Within DFT (r2SCAN), orthorhombic As1 Na2 O4 Rb1 (I222, #23) is found to have a volume of 15.6 Å³/atom.

Within EAM (force field), orthorhombic Al1 Cu5 Pt6 (Cmmm, #65) (remark: doubtful: it relaxed to a cell whose proportions differ from the given one's by over 8%) is found to have a volume of 13.2 Å³/atom.

Within PET-MAD-S 1.6 (machine-learned potential), Cd4Zn2Se5Te (Cm) is found to have a volume of 27.7 Å³/atom.

Within DFT (r2SCAN), tetragonal Ag3 Au1 Y2 (P4mm, #99) is found to have a volume of 21.1 Å³/atom.

Within GFN1-xTB (tight binding), TaMo3Se8 (Pmm2) is found to have a volume of 19.5 Å³/atom.

monoclinic Bi2 Cd3 Mg1 Sb2 Sr2 (Cm, #8) was studied in PET-OMat-S (machine-learned potential), where its volume equals 32.3 Å³/atom.

tetragonal Ca3 Cu1 N2 S1 (P4/mmm, #123) was studied in MACE-MPA-0 (machine-learned potential), where its volume equals 17.9 Å³/atom.

orthorhombic Br1 F2 I1 Rb2 (Cmcm, #63) was studied in hybrid DFT (HSE06), where its volume equals 29.5 Å³/atom.

Within DFT (r2SCAN), Hf2As (P4/nmm) is found to have a volume of 19.0 Å³/atom.

Within DFT (r2SCAN), tetragonal Co1 Ge1 Pd1 (P4/nmm, #129) is found to have a volume of 13.6 Å³/atom.

Within PET-OMat-S (machine-learned potential), hexagonal Co1 Ni1 (P-6m2, #187) is found to have a volume of 10.8 Å³/atom.

Within SevenNet-l3i5 (machine-learned potential), tetragonal Al1 Cu4 Ga2 In1 Pd4 Zr4 (I-42m, #121) is found to have a volume of 16.4 Å³/atom.

Within Stillinger-Weber (force field), monoclinic Cd3 S1 Se2 Te3 Zn3 (Cm, #8) is found to have a volume of 27.4 Å³/atom.

tetragonal Ba1 Ge1 N2 (I-42d, #122) was studied in DFT (r2SCAN), where its volume equals 15.8 Å³/atom.

AgCu3Al2 (P3m1) was studied in DFT-PBEsol, where its volume equals 13.6 Å³/atom.

orthorhombic Al2 As3 In1 (Pmn2_1, #31) was studied in DFT (r2SCAN), where its volume equals 24.6 Å³/atom.

Within MACE-MPA-0 (machine-learned potential), rhombohedral O1 S7 Sn4 (R3m, #160) is found to have a volume of 23.0 Å³/atom.

Hf3Pb (Pm-3m) was studied in hybrid DFT (HSE06), where its volume equals 22.3 Å³/atom.

tetragonal Co4 Ni4 Pt5 (I4/m, #87) was studied in DFT-PBEsol, where its volume equals 12.4 Å³/atom.

tetragonal As1 La2 P1 (P4/mmm, #123) was studied in PET-MAD-S 1.6 (machine-learned potential), where its volume equals 28.2 Å³/atom.

Within DFT-PBEsol, tetragonal Ce1 Mg1 Sn2 (I-42m, #121) is found to have a volume of 25.3 Å³/atom.

Within DFT (r2SCAN), tetragonal Br1 C2 Cs1 N2 Pd1 (I4/mmm, #139) is found to have a volume of 25.0 Å³/atom.

hexagonal Bi1 Ca1 Cu1 (P6_3mc, #186) was studied in DFT (r2SCAN) (remark: doubtful: it relaxed to a cell whose proportions differ from the given one's by over 8%), where its volume equals 24.8 Å³/atom.

tetragonal As1 Ba2 H1 (P4/nmm, #129) was studied in hybrid DFT (HSE06), where its volume equals 28.6 Å³/atom.

monoclinic Ag1 O2 Pt1 (P2/m, #10) was studied in MACE-MPA-0 (machine-learned potential), where its volume equals 14.2 Å³/atom.

Within DFT (r2SCAN), orthorhombic gallium orthoarsenate (C222_1, #20) is found to have a volume of 14.8 Å³/atom. When GaAsO4 (P3121) is measured, the volume is 13.61 Å³/atom (173 K, diffraction).

Within PET-OMat-S (machine-learned potential), monoclinic La3 N1 Se1 Te1 (P2_1/m, #11) is found to have a volume of 31.0 Å³/atom.

Within DFT (r2SCAN), tetragonal Ge2 Li2 Lu1 Pt2 Y1 (P-4m2, #115) is found to have a volume of 16.8 Å³/atom.

triclinic H2 In1 O5 P1 (P-1, #2) was studied in hybrid DFT (HSE06), where its volume equals 10.5 Å³/atom. When it is measured, the volume is 10.28 Å³/atom (diffraction).

Within DFT (r2SCAN), trigonal Mg1 S1 Se2 Zn2 (P3m1, #156) is found to have a volume of 22.7 Å³/atom.

Within hybrid DFT (HSE06), orthorhombic Co2 Cr2 Ni3 Pt1 (Fmmm, #69) (remark: doubtful: the cell isn't fully relaxed) is found to have a volume of 13.1 Å³/atom.

Within PET-OMat-S (machine-learned potential), monoclinic C1 Hf2 N3 Nb2 (P2/m, #10) is found to have a volume of 11.5 Å³/atom.